DFT results

Compound & Space group & System & Theory & V/N [Å^3/atom] & measured \\
\hline
L10 PtCo & P4/mmm, #123 & 1:1 superlattice & PBE & 13.5 & PtCo (P4/mmm): volume 13.34 Å³/atom (diffraction) \\
VNbSc₂Si₄ & Pm, #6 & 2:2 superlattice & PET-OMAD-S (machine-learned potential) & 15.6 & - \\